hexagonal LuYO3 [P63/mmc, #194] / r²SCAN / electron polaron level below the CBM 1.80 eV / self-trapping energy of the electron polaron 0.92 eV / depth of the self-trapped electron level on Lu 1.80 eV
monoclinic LaMoO4 [C2/c, #15] / HSE06 / total magnetic moment per atom 0.0 μ_B/atom
monoclinic Sr7Os4O19 [C2/m, #12] / a learned potential, on slabs that it relaxed and DFT didn't / area-weighted surface energy of the Wulff shape (MLIP-relaxed slabs, no DFT relaxation) 0.88 J/m² / fractional contribution of the dominant facet family to the Wulff surface area, using MLFF-relaxed rather than DFT-relaxed slabs 18 % / flatness of the Wulff polyhedron based on surface slabs relaxed only with a machine-learned force field 1.221 / equilibrium morphology elongation (slabs optimised with an ML potential, not with DFT) 1.05 / sphericity Ψ of the Wulff construction from slabs optimized with a machine-learned interatomic potential and not with DFT 0.93
hexagonal Ba3(BO3)As [P63/mmc, #194] / r2SCAN+rVV10 / mean atomic volume 23 Å³/atom; vs measured: volume = 22.50 Å³/atom (diffraction)
CuAu-ordered InGaP2, Sb replacing P / the study of a defect (r2SCAN, against HSE06's band edges) / defect formation energy at mid-gap under the most favorable growth conditions 0.60 eV
monoclinic Nb2Te3 [C2/m, #12], interstitial Zn / r2SCAN+rVV10 / binding energy (BE) of one additional Zn atom -0.93 eV / voltage on addition of one Zn atom -0.47 V / V(host + one Zn atom) − V(host) 43.8 Å³ / Zn-induced change in net cell magnetic moment (one atom added) 0.00 Bohr magnetons
hexagonal perovskite Ba5Ta4O15(0001) / band alignment in G0W0 (on r2SCAN's bands) / E_vac − E_VBM (G0W0, lowest-energy surface) 6.22 eV / one-shot GW electron affinity at the most stable facet 1.15 eV
Zn3BeSe4 [I-42m] / the study of doping limits (r2SCAN, against HSE06's band edges) / E_pin(p-type) − E_VBM -0.46 eV / n-type doping limit below the CBM 0.35 eV